First-principles data

At the r2SCAN+D3(BJ) level, K2NiF4-type strontium orthostannate (space group I4/mmm, No. 139) (+1.2% (100) biaxial strain) shows a calculated band gap of 3.4 eV. In the lab, unstrained Sr2SnO4 (Cmce) shows an optical gap of 4.6 eV (roughly, at an unstated temperature, by optical absorption). At the PBEsol level, rhombohedral CaTlScN2 (space group R3m, No. 160) shows a calculated band gap of 1.8 eV. At the HSE06@PBE level, orthorhombic perovskite lead zirconium oxide (space group Pbam, No. 55) shows a calculated band gap of 3.8 eV. According to GW (G0W0@PBEsol), AlInN2 (space group R-3m) has a calculated band gap of 2.9 eV. In experiments on Al0.5In0.5N (alloy, wurtzite, P63mc), the optical gap is 2.56 eV (film, sputtered on sapphire, degenerate n-type 10^20-10^21 cm-3, Burstein-Moss shifted).